First-principles data

compound  symmetry  system  theory  computed electronic band gap [eV]  observed
RuCoGa2(110)  Fm-3m, cubic  6.2 Å thick layer  r2SCAN+rVV10  0.00  -
BaMnPtO6  P312  (11-20) surface, 10.2 Å film  HISS  1.73  -
CaAuAl  P-62m  (10-10) surface, 18.5 Å film  HSE06  0.00  -
Ca3AgGa3Sn2  P-62m, hexagonal  -  PBEsol  0.00  -
ordered NbSe0.25S1.75  P3m1, trigonal  -  HSE12  0.00  -
GdVO4  I41/amd  -  PBE0  5.22  -
GaTaO4(100)  C2/m, monoclinic  6.0 Å thick layer  HSE03  2.83  bulk GaTaO4 (P2/c): band gap 4.61 eV (powder, diffuse reflectance)
A15 Ta3Sn  -  -  LDA  0.00  band gap 0 eV (A15, a metal, no gap)
PtAg2Cu3(11-20)  R3m, rhombohedral  4.1 Å thick layer  r2SCAN  0.00  -
La3ScO6(010)  Amm2, orthorhombic  18.7 Å thick layer  optPBE-vdW  2.56  -
Ti3Cu2In3  P-62m, hexagonal  -  PBEsol  0.00  -
Ti2In5  P4/mbm  -  HSE06  0.00  band gap 0 eV (metallic, no gap)